formula & symmetry & case & method & result & measured \\
\hline
rubidium thallium indium oxide Rb$_{2}$TlInO$_{4}$ & #10 & (010) biaxial strain, ε$_{∥}$ = +2%, ε$_{⊥}$ = 0 & PBEsol & minimum optical phonon frequency ω$_{min}$ at the Γ point (imaginary modes negative) 64.63 cm^-1 & - \\
GaS & R-3m & - & HSE06+D3(BJ) & cell volume per atom 20.9 Å³/atom & GaS (P63/mmc): volume 21.57 Å³/atom (diffraction) \\
Ti$_{3}$MoC$_{2}$N$_{2}$ & #65 & - & GFN1-xTB (tight binding) & cell volume per atom 9.5 Å³/atom & - \\
rock-salt calcia & - & strained +1.5% in shear between [110] and [001] & DD-RSH-CAM & calculated minimum vertical band gap 7.385 eV & unstrained CaO (NaCl type, Fm-3m): smallest direct gap 6.88 eV (single crystal, 2 K, direct gap at X point) \\